Computed values

* AsGa4P3 (space group R3m): r²SCAN lattice parameter along the a axis 3.892 Å, lattice parameter c 38.15 Å, density 4.447 g/cm3, average nearest-neighbour interatomic distance 2.369 Å
* Rb2CuNiCl6 (space group P-3m1): r²SCAN lattice parameter along the a axis 6.960 Å, lattice parameter c 5.903 Å, density 3.392 g/cm3, average nearest-neighbour interatomic distance 2.622 Å, shortest center-to-vertex distance in the Cl coordination polyhedron 2.404 Å, maximum first-shell Cl–neighbour separation r_max 2.426 Å
* weberite-type Ag2O7Te2, -0.75% biaxial strain in the (001) plane: r²SCAN lattice parameter along the a axis 7.236 Å, cell parameter along the b axis 10.14 Å, lattice parameter c 7.641 Å, density 6.905 g/cm3, average nearest-neighbour interatomic distance 1.990 Å, shortest center-to-vertex distance in the Ag coordination polyhedron 2.344 Å [experimental value: Ag2O7Te2 (Imma): a = 7.266, b = 10.143, c = 7.602 Å (on the paper's own axes)]
* AlCuTi2 (space group P21/m), +2.4% uniaxial strain along [100]: r²SCAN lattice parameter along the a axis 5.792 Å, cell parameter along the b axis 2.883 Å, lattice parameter c 7.873 Å, density 5.044 g/cm3, average nearest-neighbour interatomic distance 2.623 Å, shortest center-to-vertex distance in the Cu coordination polyhedron 2.507 Å
* MgHgGe2P4 (space group I-4), -2.4% uniaxial strain along [001]: HSE06 lattice parameter along the a axis 5.777 Å, lattice parameter c 10.51 Å, density 4.678 g/cm3, average nearest-neighbour interatomic distance 2.378 Å, shortest center-to-vertex distance in the P coordination polyhedron 2.322 Å, maximum first-shell P–neighbour separation r_max 2.563 Å
* GeO4Si (space group Fdd2), +3% uniaxial strain along [001]: r²SCAN lattice parameter along the a axis 4.795 Å, cell parameter along the b axis 9.656 Å, lattice parameter c 15.62 Å, density 3.025 g/cm3, average nearest-neighbour interatomic distance 1.631 Å, shortest center-to-vertex distance in the Si coordination polyhedron 1.603 Å
* TaNb2P3 (space group Immm), at 3 GPa: r²SCAN lattice parameter along the a axis 3.562 Å, cell parameter along the b axis 5.019 Å, lattice parameter c 10.72 Å, density 7.963 g/cm3, average nearest-neighbour interatomic distance 2.480 Å, ⟨d_NN⟩ (P site, 6-fold coordination) 2.520 Å
* MAX-phase CGaTa2, at 4 GPa: r²SCAN lattice parameter along the a axis 3.087 Å, lattice parameter c 13.51 Å, density 13.21 g/cm3, average nearest-neighbour interatomic distance 2.324 Å, shortest center-to-vertex distance in the Ta coordination polyhedron 2.170 Å, maximum first-shell Ta–neighbour separation r_max 2.170 Å [experimental value: CGaTa2 (MAX phase, P63/mmc) at ambient pressure: a = 3.1, c = 13.57 Å; CGaTa2 (P63/mmc) at ambient pressure: density = 13.05 g/cm³ (theoretical density from lattice parameters)]
* C20H14N2 (space group P-1), at 2 GPa: HSE06+D3 lattice parameter along the a axis 5.531 Å, cell parameter along the b axis 8.396 Å, lattice parameter c 12.85 Å, density 1.589 g/cm3, average nearest-neighbour interatomic distance 1.141 Å, shortest center-to-vertex distance in the C coordination polyhedron 1.079 Å [experimental value: C20H14N2 (P-1): a = 5.752, b = 8.88, c = 13.167 Å (single crystal, 296 K, single-crystal X-ray diffraction, on the paper's own axes)]
* CuZr (space group Cm): r²SCAN lattice parameter along the a axis 6.567 Å, cell parameter along the b axis 8.233 Å, lattice parameter c 5.272 Å, density 7.399 g/cm3, average nearest-neighbour interatomic distance 2.631 Å, β (conventional cell) 102.8 deg [experimental value: CuZr (amorphous, metallic glass): density = 7.33 g/cm³]
* HgS2Sn (space group P3m1): r²SCAN lattice parameter along the a axis 3.654 Å, lattice parameter c 9.684 Å, density 5.685 g/cm3, average nearest-neighbour interatomic distance 2.843 Å
* HgZnTe2 (space group P3m1): HSE06 lattice parameter along the a axis 4.483 Å, lattice parameter c 14.78 Å, density 6.730 g/cm3, average nearest-neighbour interatomic distance 2.726 Å
* CuMn3 (space group Pmmn), -1.5% uniaxial strain along [001]: PBEsol (remark: doubtful) lattice parameter along the a axis 4.003 Å, cell parameter along the b axis 5.007 Å, lattice parameter c 4.216 Å, density 8.976 g/cm3, average nearest-neighbour interatomic distance 2.431 Å, shortest center-to-vertex distance in the Mn coordination polyhedron 2.428 Å
* ScCuSSe (space group C2/m): r²SCAN lattice parameter along the a axis 13.97 Å, cell parameter along the b axis 3.783 Å, lattice parameter c 6.604 Å, density 4.641 g/cm3, average nearest-neighbour interatomic distance 2.393 Å, β (conventional cell) 115.8 deg
* Pb4Si3Sn5 (space group P3m1): r²SCAN lattice parameter along the a axis 4.508 Å, lattice parameter c 22.54 Å, density 6.305 g/cm3, average nearest-neighbour interatomic distance 2.718 Å, shortest center-to-vertex distance in the Pb coordination polyhedron 2.714 Å, maximum first-shell Pb–neighbour separation r_max 3.005 Å
* PtNi4Al5 (space group P4/m): r²SCAN lattice parameter along the a axis 6.502 Å, lattice parameter c 2.902 Å, density 7.644 g/cm3, average nearest-neighbour interatomic distance 2.487 Å, shortest center-to-vertex distance in the Al coordination polyhedron 2.469 Å, maximum first-shell Al–neighbour separation r_max 3.061 Å